Computed values

TaNi2 (space group I4/mmm, no. 139) by r2SCAN => bulk elastic modulus 235 GPa
Nd2ScSi2 (space group P4/mbm) by r2SCAN => bulk elastic modulus 79 GPa
Sr2LaSi4 (space group Immm, no. 71) by r2SCAN => bulk elastic modulus 58 GPa
MgZn2S3 (space group Cmc21, no. 36) by r2SCAN+rVV10 => bulk elastic modulus 73 GPa
Zr2Ni2Si3 (space group Cmcm, no. 63) by r2SCAN => bulk elastic modulus 172 GPa
Ba2HfO4 (space group I4/mmm, no. 139) by r2SCAN => bulk elastic modulus 120 GPa
BZT (barium zinc tantalate) by r2SCAN => bulk elastic modulus 152 GPa
Zr2GeTe (space group R3m, no. 160) by r2SCAN => bulk elastic modulus 102 GPa
HgNb6Te8 (space group P-3, no. 147) by r2SCAN => bulk elastic modulus 65 GPa
Sc3Ga4 (space group Immm) by PBEsol => bulk elastic modulus 85 GPa
MnNi12Sb3 (space group P4/mmm) by r2SCAN => bulk elastic modulus 185 GPa
Heusler ScAu2In by r2SCAN => bulk elastic modulus 117 GPa
ZrPdAu2 (space group Pmmn, no. 59) by r2SCAN => bulk elastic modulus 164 GPa
CrB-type yttrium monosilicide (space group Cmcm, no. 63) by r2SCAN => bulk elastic modulus 93 GPa
cadmium gallate (space group Pnma, no. 62) by r2SCAN => bulk elastic modulus 202 GPa
ZrNi2Al5 (space group I4/mmm, no. 139) by r2SCAN => bulk elastic modulus 131 GPa
Zr4MoZn3 (space group P4/mmm, no. 123) by r2SCAN => bulk elastic modulus 119 GPa
Ti3SiC2 (space group P63/mmc) by r2SCAN => bulk elastic modulus 194 GPa [observed: bulk modulus 185.6 GPa (polycrystal, 298 K, resonant ultrasound spectroscopy)]
Sc3TiN4 (space group Cmmm, no. 65) by r2SCAN => bulk elastic modulus 234 GPa
ZnC4O4·2H2O (space group C2/c, no. 15) by r2SCAN+rVV10 => bulk elastic modulus 39 GPa
Ti3SnO8 (space group P2, no. 3) by r2SCAN => bulk elastic modulus 217 GPa
strontium manganite (space group Pm-3m, no. 221) by r2SCAN => bulk elastic modulus 193 GPa [observed: SrMnO3 (4-layer polytype, P63/mmc): bulk modulus 115.6 GPa (powder, synchrotron XRD in diamond anvil cell)]
rock-salt TaC (space group Fm-3m) by r2SCAN => bulk elastic modulus 341 GPa [observed: bulk modulus 344 GPa (room-temperature experiment of Brown et al. 1966)]
CaPtGa (space group Pnma, no. 62) by r2SCAN => bulk elastic modulus 92 GPa
osmium disilicide (space group Cmce, no. 64) by r2SCAN => bulk elastic modulus 221 GPa
Ba3Sn2S7 (space group P21/c, no. 14) by r2SCAN+rVV10 => bulk elastic modulus 34 GPa
Zn3TeSe2 (space group Cc, no. 9) by r2SCAN => bulk elastic modulus 59 GPa
Zr3TaC4 (space group Pm-3m, no. 221) by r2SCAN => bulk elastic modulus 257 GPa
Zr2IrZn (space group Fm-3m, no. 225) by PBEsol => bulk elastic modulus 160 GPa
cubic double perovskite Ba2ScTaO6 by r2SCAN => bulk elastic modulus 163 GPa
Bi2SeS2 (space group Pnma, no. 62) by r2SCAN+D4 => bulk elastic modulus 28 GPa
TiV3C4 (space group Pm-3m, no. 221) by r2SCAN => bulk elastic modulus 306 GPa